Calculated properties

BiPO4 (I41/amd) | HSE06 | theoretical VBM–CBM gap 5.89 eV; vs measured: BiPO4 (phase not stated): band gap = 3.85 eV
Cs2ZnSnCl6 (Fm-3m) | r2SCAN+rVV10 | Zn–Cl nearest-neighbor distance 2.46 Å | Sn–Cl nearest-neighbor distance 2.77 Å | Cs–Cl nearest-neighbor distance 3.70 Å
Y3Te4 (Pbam) | r2SCAN+rVV10 | mean Bader charge on yttrium atoms 1.75 e | mean Bader charge on tellurium atoms -1.31 e
Li8USe6 (R-3) | r2SCAN shifted to the HSE06 gap | refractive index extrapolated to infinite wavelength 2.11 | high-frequency relative permittivity 4.47 | index of refraction at 589 nm 2.19 | birefringence in the long-wavelength limit 0.026 | birefringence at 589 nm 0.034 | Abbe number 19
rhombohedral AgSb2TeSe3 (R-3m) | r2SCAN+rVV10 | DOS at E_F with SOC 0.40 per eV per atom
rhombohedral Mg2FeSbO6 (R3) | r2SCAN+U | B/G 1.85 | compressional wave velocity 7.80 km/s | transverse speed of sound 4.37 km/s | average sound speed v_avg 4.86 km/s | T_D 660 K | glass limit of κ_lat 1.9 W/(m·K)
orthorhombic TiCrP (Pnma) | r2SCAN | product of resistivity and electron mean free path along the least favourable axis 58.7 ×10⁻¹⁶ Ω m²
orthorhombic CoNi2Zn (Cmmm) | r2SCAN | L* value 84 | CIELAB a* (+ red, − green) -1 | b* 4 | chroma (C*_ab) 4
hexagonal Na6CoSe4 (P63mc) | HSE06 | theoretical minimum vertical gap between the valence and conduction bands 2.85 eV
monoclinic KSr2AcTe4 (P2/m) | r2SCAN+rVV10 | conduction-band effective mass along b 0.29 mₑ | m_e* along [101] 0.31 mₑ | m_e* along [10−1] 3.5 mₑ
LaAg2ZnF8 (P-1) | r2SCAN | saturation magnetization 0.068 T | spin polarization at E_F -100 %
Ca3YPd8 (R3m) | r2SCAN | PDOS(E_F) of calcium 3d orbitals per eV per atom of Ca 0.28 | PDOS(E_F) of yttrium 4d orbitals per eV per atom of Y 0.85 | PDOS(E_F) of palladium 4d orbitals per eV per atom of Pd 0.48
triclinic C10H12Br10S8 (P-1) | r2SCAN+rVV10 | C–H nearest-neighbor distance 1.09 Å | nearest-neighbour C–C distance 1.39 Å | C–S nearest-neighbor distance 1.68 Å | C–Br nearest-neighbor distance 1.85 Å | nearest-neighbour Br–Br distance 2.39 Å
PaI2Br2 (Cmmm) | r2SCAN+rVV10 | magnetization M 0.20 μB per atom
tetragonal Ca5LaMg4 (P4/mmm) | r2SCAN | product of resistivity and electron mean free path along the least favourable axis 54.8 ×10⁻¹⁶ Ω m²
orthorhombic C8H2Cl2N2O2 (Pnma) | HSE06 | theoretical minimum vertical gap between the valence and conduction bands 2.84 eV | theoretical band-gap energy (incl. SOC) 2.84 eV
orthorhombic Bi3CoO7 (Ama2) | r2SCAN+U | E(VB) − E(VB−1) 0.00 eV
triclinic KP15 (P-1) | r2SCAN+rVV10 | density of states effective mass of holes 4.8 mₑ | effective density of states for holes at T = 300 K 2.6e+20 per cm³ | E(VB) − E(VB−1) 0.05 eV
trigonal PbGd2I2 (P-3m1) | r2SCAN+rVV10 | effective mass of holes in the a–b plane 0.64 mₑ | hole effective mass along the c axis 13 mₑ
D019 Mg0.25Cd0.75 | r2SCAN | average volume per atom 21.0 Å3/atom; vs measured: volume = 21.22 Å³/atom (diffraction)
monoclinic Sc2Fe2Ga2C (C2/m) | r2SCAN with spin–orbit coupling | anisotropy constant K 0.67 MJ/m³ | magnetocrystalline anisotropy (MCA) 0.22 meV per magnetic atom
monoclinic CsSe2 (C2/c) | r2SCAN+rVV10 | L* value 57 | CIELAB a* (+ red, − green) -7 | b* 6 | chroma (C*_ab) 9
C23H30O9 (P1) | r2SCAN+rVV10 | average atomic basin volume of carbon from Bader analysis 8.5 Å^3 | average atomic basin volume of hydrogen from Bader analysis 6.4 Å^3 | average atomic basin volume of oxygen from Bader analysis 15.9 Å^3
CsK2Au3As2 (R-3m) | r2SCAN+rVV10 | mean Bader charge on cesium atoms 0.74 e | mean Bader charge on potassium atoms 0.79 e | mean Bader charge on gold atoms -0.39 e | mean Bader charge on arsenic atoms -0.57 e
cubic Y4Ir7Si6 (Im-3m) | r2SCAN | DOS at E_F with SOC 0.38 per eV per atom | atomization energy per atom with SOC 6.31 eV/atom
orthorhombic Y6MgRh2 (Immm) | r2SCAN | product of resistivity and electron mean free path along the least favourable axis 58.6 ×10⁻¹⁶ Ω m²
triclinic C14H14O2Se2 (P-1) | r2SCAN+rVV10 | theoretical VBM–CBM gap 2.55 eV
tetragonal Ruddlesden–Popper Ca3Mn2O7 | r2SCAN+U | magnetization M 0.00 μB per atom
cubic Sc12Ni6Zn (Im-3) | r2SCAN (remark: metallic, and in good metals electrons carry most of the heat) | B/G 2.51 | compressional wave velocity 5.23 km/s | transverse speed of sound 2.67 km/s | average sound speed v_avg 2.99 km/s | T_D 334 K | glass limit of κ_lat 0.83 W/(m·K)
tetragonal Y5SiTe4 (I4/m) | r2SCAN+rVV10 | σ_abs/V for a small spherical nanoparticle in water at λ = 400–700 nm 13 μm²/μm³ | σ_abs/V for a small spherical nanoparticle in water at λ = 700–1350 nm 17 μm²/μm³
tetragonal GdZnSn2 (P4/nmm) | r2SCAN | Gd-projected spin moment magnitude from a calculation with spin-orbit coupling 7.12 Bohr magnetons
monoclinic KPb2Br5 (P21/c) | r2SCAN+rVV10 | conduction-band effective mass along b 1.0 mₑ | electron effective mass at 12° from the normal to the bc plane 1.3 mₑ | effective mass m_n* for electrons 12° away from the c axis 1.7 mₑ